First-principles data

Sc2InAlGaN5 in Cm by PBE => hole mass (harmonic mean over directions) 0.496 m_e
Eu4PdIn12 in Im-3m by PBE+U => lattice constant a 9.705 Å
ordered GaP0.5As0.5 in Cm, +3% uniaxial strain along [100], other dimensions held by PBEsol => energy relative to the unstrained cell 8.056 meV/atom, uniaxial stress, positive in tension 4.136 GPa
Mo4SSe5Te2 in Pm by PET-OMAD-S+D3(BJ) (machine-learned potential) => bulk modulus 69 GPa
NaLiFe2P2 in P4mm, +0.5% biaxial strain in the (001) plane by PBE => density of states within about 0.2 eV of the Fermi level 0.437 states/eV per atom
WTiO4 in Cmmm, +1% biaxial strain in the (010) plane by MACE-MPA-0 (machine-learned potential) (remark: doubtful: it relaxed to a cell whose proportions differ from the given one's by over 8%) => energy relative to the unstrained cell 2.814 meV/atom, mean in-plane stress, positive in tension 3.849 GPa
Ta5MoC3N3 in P3m1, -2% uniaxial strain along [11-20] by PET-OMat-S (machine-learned potential) => energy relative to the unstrained cell 6.137 meV/atom, uniaxial stress, positive in tension -9.341 GPa
MgCu2-type SrAl2 in Fd-3m by r²SCAN => density of states within about 0.2 eV of the Fermi level 0.442 states/eV per atom, shear modulus (Hill average) 41.04 GPa, Young's modulus (Hill average) 97.30 GPa, elastic constant C11 104.2 GPa, elastic constant C12 25.24 GPa, elastic constant C44 42.09 GPa
MgZnTe2 in P3m1, -1% biaxial strain in the (0001) plane by PBE => lattice constant a 4.428 Å, lattice constant c 7.433 Å, density 4.537 g/cm³, mean distance to the nearest neighbour 2.706 Å, shortest distance from Zn to its first shell of neighbours 2.680 Å, longest distance from Zn to its first shell of neighbours 2.704 Å
HfFe2 in Fd-3m by PBEsol => density 11.87 g/cm³, mean distance to the nearest neighbour 2.570 Å, lattice constant a 6.874 Å, mean distance from the Hf site to its 16 nearest neighbours 2.882 Å [expt.: a = 7.02 Å]
NbRuCoNi in Pmmm by PBEsol => formation energy -0.22 eV/atom
corundum-type In2O3 in R-3c, -3% uniaxial strain along [0001] by PBE => hole mass (harmonic mean over directions) 2.683 m_e
Pb2LaTaO6 in Pmm2 by rev-vdW-DF2 => volume 17.3 Å³/atom
Fe7Al2Ga2 in P-6m2 by PBE => formation energy -0.08 eV/atom
PdNiGeSi in P4mm by PBEsol => density of states within about 0.2 eV of the Fermi level 0.293 states/eV per atom, mean Fermi velocity 6.549 10⁵ m/s
Pd2NiGe2Si in P-4m2 by SevenNet-l3i5 (machine-learned potential) => elastic constant C11 162.2 GPa, elastic constant C12 173.1 GPa, elastic constant C13 141.2 GPa, elastic constant C33 160.6 GPa, elastic constant C44 17.29 GPa
niobium oxide diiodide in C2 by PBE+D3(BJ) => lowest optical phonon at the zone centre (negative if imaginary) 54.14 cm⁻¹
Cr3Ga in Pm-3n by PBEsol => volume 11.7 Å³/atom [expt.: volume 12.58 Å³/atom (diffraction)]
iron in Fm-3m by SCAN (remark: doubtful) => bulk modulus 352 GPa [expt.: Fe (Im-3m): bulk modulus 160 GPa (approximate value)]
CaNbAsO6 in P312 by PBE (remark: without LO-TO splitting) => highest zone-center phonon 709 cm-1
Si3GeSn2 in Imm2, -2% biaxial strain in the (001) plane by MACE-MPA-0 (machine-learned potential) => energy relative to the unstrained cell 4.581 meV/atom, mean in-plane stress, positive in tension -1.479 GPa
Si3H in P-3m1, +1% biaxial strain in the (0001) plane by rev-vdW-DF2 (remark: without LO-TO splitting) => highest zone-center phonon 2110 cm-1
ilmenite cadmium metastannate in R-3 by PBE+rVV10L (remark: doubtful: it includes the strain energy of another functional's geometry) => energy relative to the C2/m structure -99.72 meV/atom
ordered W0.5Mo0.5S2 in P-6m2, +1.5% uniaxial strain along [0001] by PET-OMAD-S+D3(BJ) (machine-learned potential) => energy relative to the unstrained cell 1.033 meV/atom, uniaxial stress, positive in tension 1.307 GPa
tantalum diselenide, two-dimensional structure, on the lattice of MoSe2 by r²SCAN => work function 5.36 eV
ordered W0.5Mo0.5 in Cmmm, -2.4% biaxial strain in the (001) plane by RPBE => volume 15.7 Å³/atom
rubidium germanium bromide in Pm-3m, at 2 GPa by LDA (remark: doubtful) => longitudinal speed of sound in a polycrystal 3.700 km/s, transverse speed of sound in a polycrystal 1.975 km/s, elastic Debye temperature 214.4 K
TiVO4 in Pmn21 by PBEsol => lattice constant a 3.723 Å, lattice constant b 5.903 Å, lattice constant c 8.787 Å, density 2.800 g/cm³, mean distance to the nearest neighbour 1.799 Å, shortest distance from O to its first shell of neighbours 1.708 Å
RuWO5 in Amm2, -1.5% biaxial strain in the (100) plane by WC => density of states at the Fermi level 0.259 states/eV per atom
AgAuNi2In8 in P422 by PET-OMat-S (machine-learned potential) => volume 20.8 Å³/atom
ordered Zr0.5Ti0.5Si in Pmmm by PBEsol (remark: doubtful: it includes the strain energy of another functional's geometry) => formation energy -0.60 eV/atom
hexagonal tungsten mononitride in P-6m2 by LDA => density of states within about 0.2 eV of the Fermi level 0.485 states/eV per atom, mean Fermi velocity 7.351 10⁵ m/s, shear modulus (Hill average) 189.6 GPa, Young's modulus (Hill average) 495.1 GPa, elastic constant C11 711.7 GPa, elastic constant C12 214.2 GPa [expt.: WN (phase not stated): Young's modulus 390 GPa (single crystal)]